Calculated properties

Task: estimate the r²SCAN result for TlBa2BiO6 (thallium barium bismuth oxide) (space group R-3).
Answer: net moment 0.00 μB per atom

Task: estimate the r2SCAN+rVV10 result for GdBiO2Br2 (space group P4mm).
Answer: net moment 0.00 μB per atom

Task: estimate the PBE result for alpha-PbO2-type titanium(IV) oxide.
Answer: net moment 0.00 μB per atom

Task: estimate the PET-OMat result for KLaCo4P4 (potassium lanthanum cobalt phosphide) (space group P4/mmm).
Answer: rise of pressure for each kelvin at fixed volume and 300 K by a learned potential 2.16 MPa/K

Q: What does r²SCAN give for CrNiRh intermetallic (space group Cmcm)?
A: The largest atomic moment is 2.53 μB, the magnetisation is 0.00 T, the size of the spin polarisation at Fermi level is 0.0 % and the lead of parallel spins over the best other order is -14 meV per magnetic atom.

Task: estimate the r2SCAN+U result for Mg9Ni4Al2O16 (magnesium nickel aluminum oxide) (space group P4/mmm).
Answer: volume 9.3 Å³ per atom

Task: estimate the PET-MAD corrected by r2SCAN result for Zr5CuSn3 intermetallic (space group P6_3/mcm).
Answer: heat of fusion per volume of the cold crystal 2.88 kJ/cm³

Q: What does r²SCAN give for Pt3Zn3Sn4 intermetallic (space group Im-3m)?
A: The top edge of the filled d states is -2.21 eV.

Task: estimate the PBE result for Rb4Fe2S5 (space group P-1).
Answer: density 2.95 g/cm³, energy above competing phases -15 meV/atom and cohesive energy 3.49 eV/atom

Q: What does r²SCAN give for beta-strontium carbodiimide (space group R-3m)?
A: The bulk modulus is 62 GPa.

Q: What does r²SCAN give for SrLa2Ru intermetallic (space group Pnma)?
A: The density is 5.51 g/cm³, the cohesive energy is 4.16 eV/atom and the states at Fermi level is 0.85 per eV per atom.

Task: estimate the r²SCAN result for D019 MoIr3.
Answer: shear modulus 203 GPa and Young's modulus 514 GPa

Task: estimate the HSE06 result for copper monochloride (space group P-3).
Answer: theoretical least direct gap 3.15 eV
In the lab, CuCl (zincblende, F-43m) shows a band gap of 3.4 eV.

Task: estimate the r2SCAN+U result for manganese(IV) oxide (space group C2/m) (remark: the magnetic order is undecided).
Answer: largest atomic moment 2.71 μB, magnetisation 0.57 T and lead of parallel spins over the best other order -5 meV per magnetic atom
In experiments on MnO2 (P42/mnm), the ordered moment is 2.34 μB (for Mn).

Q: What does derived from the RPA on formation and cohesion (on PBEsol's orbitals) give for B2 nickel beryllide?
A: The heat of formation per weight by the RPA is 1.242 kJ/g.

Task: estimate the r²SCAN result for Rh3CdB (rhodium cadmium boride) (space group Pm-3m).
Answer: density 10.35 g/cm³, cohesive energy 4.95 eV/atom and states at Fermi level 0.82 per eV per atom